{"compound": "Mg3Zn2S5", "space_group": "I-4m2", "method": "r2SCAN", "cell volume per atom [Å³/atom]": 21.4}
{"compound": "Ga6N2P3As", "space_group": "P3m1", "method": "PBEsol+D3(BJ)", "cell volume per atom [Å³/atom]": 17.5}
{"compound": "PbMoF₆", "space_group": "#166", "system": "lattice parameters set to BaMoF₆ values", "method": "PBEsol", "remark": "without LO-TO splitting", "highest phonon wavenumber at q = 0 (without LO–TO splitting) [cm-1]": 570}
{"compound": "WCu4", "space_group": "I4/mmm", "method": "LDA", "mean density of states in a window of roughly ±0.2 eV centred on E_F [states/eV per atom]": 0.408}
{"compound": "GaAlWO₆", "space_group": "#163", "system": "lattice parameters set to InAlWO₆ values", "method": "r2SCAN", "avg. NN distance r_NN [Å]": 1.959, "mean distance between the gallium site and the 6 closest atoms [Å]": 2.120}
{"compound": "YAgZnAl₂", "space_group": "#107", "method": "LDA", "cell volume per atom [Å³/atom]": 18.1}
{"compound": "stibnite Sb2S3", "space_group": "Pnma", "experimental value": "volume = 24.25 Å³/atom (diffraction)", "method": "rVV10", "cell volume per atom [Å³/atom]": 25.5}
{"compound": "Cd2SnSiP4", "space_group": "I-4", "method": "PBEsol", "remark": "doubtful", "low-frequency dielectric constant": 14.5}